Simulation summary

When Tb2MgNi6Al9 [No. 191] is calculated with r2SCAN, the volume is 15 Å^3/atom.
We ran PBEsol on AgCd4O4 [I4/m] and found that its volume is 14 Å^3/atom.
When (C2H6)(CH4)(HCl)2(PBrF2) [No. 1] is calculated with r2SCAN+rVV10, the volume is 13 Å^3/atom.
We ran r2SCAN+U on Ta2V4O9 [No. 148] and found that its volume is 11 Å^3/atom.
When RbRe2O6 [Fd-3m] is calculated with r2SCAN, the volume is 15 Å^3/atom.
When Ge2Po2Te3 [No. 166] is calculated with r2SCAN+D4, the volume is 31 Å^3/atom.
We ran r2SCAN+rVV10 on LaTh4GaAs4 [No. 87] and found that its volume is 28 Å^3/atom.
We ran r2SCAN+U on NaNi3O6 [No. 12] and found that its volume is 11 Å^3/atom.
When PbBiNiVO6 [R3] is calculated with r2SCAN+U, the volume is 12 Å^3/atom.
When SnS2 [No. 166] is calculated with HSE06+D3, the volume is 22 Å^3/atom.
When PbLaBi3Nb2O11Te [P21/m] is calculated with r2SCAN, the volume is 16 Å^3/atom.
When Sc3ZrON3 [No. 99] is calculated with r2SCAN, the volume is 11 Å^3/atom.
When Rb4NaLu3Ta2O12 [No. 4] is calculated with r2SCANh, the volume is 17 Å^3/atom.
When MoO3 [No. 160] is calculated with r2SCAN+rVV10, the volume is 14 Å^3/atom. In experiments on MoO3 (Pnma), the volume is 12.68 Å³/atom (diffraction).
When InGaSe3 [No. 160] is calculated with r2SCAN+rVV10, the volume is 25 Å^3/atom.
We ran r2SCAN+rVV10 on Mg2PbAs2 [No. 164] and found that its volume is 24 Å^3/atom.
We ran r2SCAN+U on NiAs2O4 [No. 135] and found that its volume is 14 Å^3/atom.
When SiP4 [No. 166] is calculated with r2SCAN, the volume is 15 Å^3/atom.
When Ta2WRu [No. 225] is calculated with r2SCAN, the volume is 16 Å^3/atom.
When Ga2SbAs [No. 122] is calculated with r2SCAN+rVV10, the volume is 25 Å^3/atom.
When Sr3YO4 [No. 139] is calculated with r2SCAN, the volume is 16 Å^3/atom.
We ran r2SCANh on Cr4Ti5GeO18 [No. 1] and found that its volume is 10 Å^3/atom.
When Li2Pd2H3 [No. 65] is calculated with r2SCAN, the volume is 9 Å^3/atom.
We ran r2SCAN on NaCd12In [Fm-3c] and found that its volume is 24 Å^3/atom.
When Ag2MgSiS4 [No. 31] is calculated with r2SCAN, the volume is 22 Å^3/atom.
We ran r2SCAN on CaScAsF2 [P63mc] and found that its volume is 17 Å^3/atom.
When BAsO3 [No. 9] is calculated with r2SCAN, the volume is 14 Å^3/atom.
When Hf3V4N8 [No. 194] is calculated with r2SCAN, the volume is 10 Å^3/atom.
When MgSnSbAs [No. 24] is calculated with r2SCAN, the volume is 31 Å^3/atom.
When V3O4 [No. 139] is calculated with r2SCAN, the volume is 10 Å^3/atom.
When DyBi2O4I [No. 123] is calculated with r2SCAN, the volume is 18 Å^3/atom. In experiments on it, the volume is 18.23 Å³/atom (diffraction).
When SeO2 [P42/mbc] is calculated with r2SCAN, the volume is 15 Å^3/atom. As measured, SeO2 (P42/mbc) has a volume of 14.65 Å³/atom (173 K, diffraction).